A sheet of Hf3TiS4Se4 was studied in HISS, where its EA equals 5.10 eV. Within r2SCAN+D3(BJ), a two-dimensional crystal of Hf1 Se1 Te1 is found to have an EA of 4.81 eV. A two-dimensional crystal of ordered W0.5Mo0.5S1.5Te0.5 [Pm] (1 layer) was studied in HSE06+D3 (remark: doubtful), where its EA equals 3.33 eV. Within r2SCAN, the Au1 Na2 O2 Rb1(100) surface [Pnnm] (11.2 Å film) is found to have an EA of 1.71 eV. Within HISS, the (001) surface of aragonite CaCO3 [Pnma] (15.9 Å film) is found to have an EA of 0.59 eV. the hafnium oxide(100) surface [C2/m] (10.3 Å film) was studied in r2SCAN, where its EA equals 2.69 eV. Experimentally, HfO2 (phase not stated) has an electron affinity of 2.5 eV. the Al1 B1 N2(11-20) surface [R3m] (7.1 Å film) was studied in sX-LDA, where its EA equals 2.65 eV. Within HISS+SOC, a two-dimensional crystal of As1 S2 Sb2 [C2/m] (1 layer) (remark: doubtful: this k-mesh is coarse for a metal) is found to have an EA of 3.26 eV. Within PBEsol, the Cu1 S2 Y1(11-20) surface [P3m1] (7.7 Å film) is found to have an EA of 2.95 eV. the Cd1 Hg2 Te3(010) surface [Cc] (13.8 Å film) was studied in PBEsol, where its EA equals 4.41 eV. Within r2SCAN+rVV10, a two-dimensional crystal of Hf1 S3 Se3 Zr2 [R3] (2 layers) (remark: doubtful) is found to have an EA of 5.24 eV. A two-dimensional crystal of silver tetrachloroaurate was studied in r2SCAN+D3(BJ)-ATM, where its EA equals 5.77 eV. the F2 O3 Sr4(110) surface [C2/m] (10.2 Å film) was studied in PBEsol+D3, where its EA equals 0.71 eV. Within HSE06+D3(BJ), a two-dimensional crystal of ordered WS1.5Te0.5 [C2/m] (2 layers) is found to have an EA of 3.19 eV. Within LAK, a sheet of In2SSe2 is found to have an EA of 4.21 eV. The (11-20) surface of Cd2HgSe2Te [P3m1] (8.8 Å film) was studied in r2SCAN, where its EA equals 4.20 eV. Within HSE03, the Ge1 Si5(010) surface [P2_1/m] (5.8 Å film, hydrogen-capped) is found to have an EA of 3.15 eV. Within BEEF-vdW, the (11-20) surface of Sr2SbBr [R-3m] (11.9 Å film) is found to have an EA of 3.28 eV. Within HLE17, the (100) surface of Ag2TeI4 [I4/m] (8.0 Å film) is found to have an EA of 6.05 eV. the Cd1 O3 Sn1 Zn1(010) surface [P2_1/m] (8.8 Å film) was studied in PBEsol, where its EA equals 4.36 eV. the Br1 K3 O1(100) surface [P4/mbm] (14.5 Å film) was studied in PBEsol, where its EA equals 0.93 eV. Within rev-vdW-DF2, the Ba2 N3 Ta1(001) surface [C2/c] (19.7 Å film) is found to have an EA of 1.87 eV. the Au1 Sb1 Sr1 Te3(010) surface [P2_1/m] (4.4 Å film) was studied in PBEsol, where its EA equals 4.10 eV. Within r2SCAN+rVV10, a two-dimensional crystal of In1 Nb1 O3 [R-3] (2 layers) is found to have an EA of 3.48 eV. The (110) surface of CsClF [I4/mmm] (12.0 Å film) was studied in PBEsol, where its EA equals 2.88 eV. Within LDA, the (100) surface of Pb5S3SeTe [Imm2] (8.5 Å film) is found to have an EA of 3.95 eV. the Al1 H6 Pr1(11-20) surface [R-3m] (9.4 Å film) was studied in PBEsol, where its EA equals 4.13 eV. the Hg1 S3 Sn2(100) surface [I4/mmm] (7.9 Å film) was studied in PBEsol, where its EA equals 3.73 eV. The (001) surface of InP [P42/mnm] (6.2 Å film) was studied in r2SCAN, where its EA equals 4.53 eV. When InP (zincblende, F-43m) is measured, the electron affinity is 4.38 eV. the O6 Pb1 Ra2 Te1(110) surface [Fm-3m] (9.2 Å film) was studied in PBEsol, where its EA equals 3.99 eV. A two-dimensional crystal of ordered ReS0.5SeTe0.5 [P-1] (2 layers) was studied in LDA, where its EA equals 4.22 eV. the Mg2 N3 Ta1(110) surface [C2/c] (5.0 Å film) was studied in HSEsol, where its EA equals 2.22 eV.